We ran r²SCAN+SOC on Sr2Au (Fm-3m) and found that its DOS within ~0.2 eV of EF is 1.044 states/eV per atom and its ⟨vF⟩ is 3.254 10⁵ m/s.
When ordered Si₀.₅Sn₀.₅ (Cm) is calculated with r2SCAN, the DOS within ~0.2 eV of EF is 0.030 states/eV per atom.
When TaNbWMo (I4/mmm) (-1.5% biaxial strain in the (001) plane) is calculated with optPBE-vdW, the DOS within ~0.2 eV of EF is 0.618 states/eV per atom, the energy relative to the unstrained structure is 10.12 meV per atom and the average in-plane stress (σxx + σyy)/2 (tensile > 0) is -6.137 GPa.
We ran OFR2 on Cu3In2Ge (P6/mmm) (on the lattice of Ni3In2Ge) and found that its DOS within ~0.2 eV of EF is 0.368 states/eV per atom.
We ran r2SCAN on MoHfGe₂ (R3̄m) and found that its DOS within ~0.2 eV of EF is 0.537 states/eV per atom, its ⟨vF⟩ is 3.169 10⁵ m/s, its orientationally averaged unscreened plasma frequency is 3.120 eV, its ωp (basal plane) is 3.443 eV, its unscreened plasma frequency along c is 2.344 eV and its ρ0λ averaged over transport directions is 19.68 10⁻¹⁶ Ω m².
When Co₂LaSrN₂ (P4̄m2) is calculated with vdW-DF-cx, the DOS within ~0.2 eV of EF is 0.572 states/eV per atom.
We ran AM05 on PbZnCu₂S₂Se₂ (Fmm2) (at the lattice parameters of Cu₂ZnGeS₂Se₂) and found that its DOS within ~0.2 eV of EF is 0.213 states/eV per atom.
We ran SCAN+rVV10 on Zn₃Pt (P4/mmm) and found that its DOS within ~0.2 eV of EF is 0.254 states/eV per atom and its ⟨vF⟩ is 9.795 10⁵ m/s.
When CaZnSi3 (I4mm) is calculated with rev-vdW-DF2, the DOS within ~0.2 eV of EF is 0.287 states/eV per atom.
We ran PBEsol on NbCu2Al3 (P4/mmm) and found that its DOS within ~0.2 eV of EF is 0.390 states/eV per atom, its shear modulus (VRH average) is 58.21 GPa, its E_Hill is 153.4 GPa, its single-crystal elastic constant C11 is 210.3 GPa, its single-crystal elastic constant C12 is 99.69 GPa and its single-crystal elastic constant C13 is 119.8 GPa.
When HfMoC2 (P63/mmc) is calculated with HSE12+SOC, the DOS within ~0.2 eV of EF is 0.020 states/eV per atom.
When C15 Cr₂Ta (uniaxially strained by -2% along [111]) is calculated with LDA, the DOS within ~0.2 eV of EF is 1.053 states/eV per atom.
When Cu₂CaSiAs (I4mm) (at the lattice parameters of CaPd₂SiAs) is calculated with r2SCAN, the DOS within ~0.2 eV of EF is 0.221 states/eV per atom, the orientationally averaged unscreened plasma frequency is 4.500 eV, the ωp (basal plane) is 4.692 eV, the unscreened plasma frequency along c is 4.090 eV, the ρ0λ averaged over transport directions is 19.80 10⁻¹⁶ Ω m² and the basal-plane ρλ is 18.97 10⁻¹⁶ Ω m².
We ran rSCAN on cubic SnNb₃ (uniaxially strained by +2% along [111]) and found that its DOS within ~0.2 eV of EF is 1.317 states/eV per atom.
We ran HSE06 on MgHfIrZn (F-43m) and found that its DOS within ~0.2 eV of EF is 0.456 states/eV per atom, its ⟨vF⟩ is 5.860 10⁵ m/s, its shear modulus (VRH average) is 53.18 GPa, its E_Hill is 141.8 GPa, its single-crystal elastic constant C11 is 177.7 GPa and its single-crystal elastic constant C12 is 124.0 GPa.
We ran r²SCAN-L on SrLiO2 (P4/mmm) (on the lattice of SrAgO2) and found that its DOS within ~0.2 eV of EF is 1.288 states/eV per atom and its ⟨vF⟩ is 1.704 10⁵ m/s.
We ran r2SCAN on Ag₃Sc₂ (I4/mmm) (P = 7.5 GPa) and found that its DOS within ~0.2 eV of EF is 0.587 states/eV per atom.
When Mo₂VS₅Se (P3m1) is calculated with vdW-DF2, the DOS within ~0.2 eV of EF is 0.217 states/eV per atom, the spin polarisation in the vicinity of the Fermi level is -68.16 % and the largest on-site spin moment is 0.902 Bohr magnetons.
When InAgLaSr (F4̄3m) is calculated with LAK, the DOS within ~0.2 eV of EF is 0.712 states/eV per atom and the ⟨vF⟩ is 4.080 10⁵ m/s.
We ran r2SCAN on Zr₄N (Pm3̄m) and found that its DOS within ~0.2 eV of EF is 0.841 states/eV per atom, its orientationally averaged unscreened plasma frequency is 4.446 eV and its ρ0λ averaged over transport directions is 10.79 10⁻¹⁶ Ω m².
When W₃Ta₂Hf (Amm2) is calculated with TPSS, the DOS within ~0.2 eV of EF is 0.882 states/eV per atom.
We ran HSE06+D3(BJ) on SnHf₂Se₄Te₂ (P3m1) and found that its DOS within ~0.2 eV of EF is 0.084 states/eV per atom.
We ran rVV10 on Hf₂TaS₂Se₄ (P3m1) and found that its DOS within ~0.2 eV of EF is 0.332 states/eV per atom, its shear modulus (VRH average) is 24.91 GPa, its E_Hill is 61.57 GPa, its single-crystal elastic constant C11 is 120.8 GPa, its single-crystal elastic constant C12 is 26.91 GPa and its single-crystal elastic constant C13 is 12.27 GPa.
We ran LDA on NbBe₂ (P6/mmm) and found that its DOS within ~0.2 eV of EF is 0.370 states/eV per atom and its ⟨vF⟩ is 4.893 10⁵ m/s.
We ran MS2 on InY₃O (Pm3̄m) and found that its DOS within ~0.2 eV of EF is 0.589 states/eV per atom.
We ran MS-PBEl on AuSnSb (Pmn21) (on the lattice of NiSnSb) and found that its DOS within ~0.2 eV of EF is 0.418 states/eV per atom.
When IrB (P63/mmc) is calculated with mBEEF, the DOS within ~0.2 eV of EF is 0.137 states/eV per atom.
We ran OFR2 on CdHf₂N (Cmcm) and found that its DOS within ~0.2 eV of EF is 0.413 states/eV per atom.
We ran LDA+SOC on Rh₅Pt (P6̄2m) and found that its DOS within ~0.2 eV of EF is 1.781 states/eV per atom.
When Ru₂LaGeP (I4mm) (ε_biax = +2% in the (001) plane) is calculated with vdW-DF-C09, the DOS within ~0.2 eV of EF is 0.417 states/eV per atom, the energy relative to the unstrained structure is 12.66 meV per atom and the average in-plane stress (σxx + σyy)/2 (tensile > 0) is 5.795 GPa.
Experimentally, unstrained In (I4/mmm) has a plasma energy of 10.9 eV (unrestricted Drude plus two-Lorentz fit). When bct In (uniaxially strained by -2% along [001]) is calculated with BLYP, the DOS within ~0.2 eV of EF is 0.547 states/eV per atom, the ⟨vF⟩ is 11.87 10⁵ m/s, the orientationally averaged unscreened plasma frequency is 8.571 eV, the ωp (basal plane) is 8.512 eV, the unscreened plasma frequency along c is 8.688 eV and the ρ0λ averaged over transport directions is 8.751 10⁻¹⁶ Ω m².
When In4NSb3 (R3m) is calculated with r²SCAN+SOC, the DOS within ~0.2 eV of EF is 0.148 states/eV per atom.